Simulation summary

At the r2SCAN+rVV10 level, hexagonal LaPtAu (P-62m, No. 189) shows an average volume per atom of 22 Å^3/atom.

According to r2SCAN+U, Tl2MoF6 (I4/mmm) has a density of 6.35 g/cm^3.

According to r2SCAN+rVV10, trigonal potassium hexafluororhenate(IV) (P-3m1, No. 164) has a density of 4.84 g/cm^3 and a cohesive energy per atom of 4.49 eV per atom.

According to r2SCAN+rVV10, tetragonal calcium silicon nitride (I-42d, No. 122) has a net magnetization of 0.0 μB/atom.

According to DFT-r2SCAN, monoclinic sodium lanthanum sulfide (P21/c, No. 14) has a calculated E_g^dir of 2.72 eV.

According to r2SCAN+rVV10, tetragonal YPtBr (P4/nmm, No. 129) has a calculated bandgap of 0.0 eV.

At the r2SCAN+rVV10 level, Rb2LiCrBr6 (P-3m1) shows a density of 4.07 g/cm^3, an energy relative to competing phases of -9 meV/atom and a cohesive energy per atom of 3.21 eV per atom.

According to r2SCAN+rVV10, tetragonal CsICl4 (I4/mcm, No. 140) has an average volume per atom of 37 Å^3/atom.

At the r2SCAN+rVV10 level, tetragonal thorium nitride bromide (P4/nmm, No. 129) (spin-restricted) shows a density of 8.52 g/cm^3 and a cohesive energy per atom of 6.48 eV per atom.

At the DFT-r2SCAN level, monoclinic RbCu2F7 (P2/c, No. 13) shows a density of 4.35 g/cm^3, an energy relative to competing phases of 3 meV/atom and a cohesive energy per atom of 3.45 eV per atom.

According to DFT-r2SCAN, orthorhombic Rb2CdPb (Cmcm, No. 63) has a density of 4.73 g/cm^3, an energy relative to competing phases of -48 meV/atom and a cohesive energy per atom of 1.61 eV per atom.

According to DFT-r2SCAN, rhombohedral Lu3CuO5 (R3m, No. 160) has an average volume per atom of 14 Å^3/atom.

At the DFT-PBE level, CoIn2 (Fddd) (no spin) shows a formation energy from the elements of 0.0 eV per atom.

According to DFT-r2SCAN, BaPd2Ge2 (I4/mmm) has an average volume per atom of 22 Å^3/atom.

Experiment gives WSe2 (P63/mmc) a volume of 20.26 Å³/atom (diffraction). According to DFT-PBE, hexagonal tungsten diselenide (P63/mmc, No. 194) has an average volume per atom of 24 Å^3/atom.

According to DFT-r2SCAN, hexagonal GdIr3Be2 (P6/mmm, No. 191) has a calculated bandgap of 0.0 eV.